First-principles data

formula & method & mean atomic volume [Å³ per atom] & experimental value \\
\hline
2H-CuGaO$_2$ & r²SCAN & 10.9 & CuGaO2 (R-3m): volume = 11.32 Å³/atom (diffraction) \\